Computed values

[DFT (PBEsol)] Cu2BaSe4 [I4_1/a]: volume = 25.9 Å³ per atom
[DFT (r2SCAN)] TiSiGe [Fdd2], +3% uniaxial strain along [100]: volume = 15.2 Å³ per atom
[rev-vdW-DF2] InAgP2SeS5 [P1]: volume = 22.2 Å³ per atom
[hybrid DFT (HSE06)] SnMg3Pb2S6 [P3m1]: volume = 21.6 Å³ per atom
[rVV10] NbZrS4 [P2/m]: volume = 21.3 Å³ per atom
[PET-MAD-S 1.6 (machine-learned potential)] MoTa2W6Nb3 [Immm], at 1.5 GPa: volume = 16.6 Å³ per atom
[DFT (r2SCAN)] Li3Ag2Cu [Amm2], -1% biaxial strain in the (001) plane: volume = 15.0 Å³ per atom
[DFT (PBEsol)] Pt5Mn4 [I4/mmm]: volume = 14.3 Å³ per atom
[DFT (r2SCAN)] BiPbAg4 [F-43m]: volume = 21.7 Å³ per atom
[DFT (PBEsol)] PuB6 (plutonium hexaboride) [P4/mmm]: volume = 9.7 Å³ per atom; vs measured: PuB6 (Pm-3m): volume = 10.14 Å³/atom (diffraction)
[BEEF-vdW] AlPtYGe [Cmcm], -1.5% biaxial strain in the (001) plane: volume = 19.4 Å³ per atom
[DFT (LDA)] beta-mercury sulfide: volume = 25.1 Å³ per atom; vs measured: volume = 25.05 Å³/atom (diffraction)
[DFT (PBEsol)] BaTeH6 [C2]: volume = 13.3 Å³ per atom
[hybrid DFT (HSE06)] HgCdMg2Te4 [I-4], -3% biaxial strain in the (001) plane: volume = 33.7 Å³ per atom
[DFT (r2SCAN)] V2TaSi6 [C222], at 7.5 GPa: volume = 12.7 Å³ per atom
[DFT (PBEsol)] Nb2V3Fe [R-3m], +1.6% biaxial strain in the (0001) plane: volume = 14.4 Å³ per atom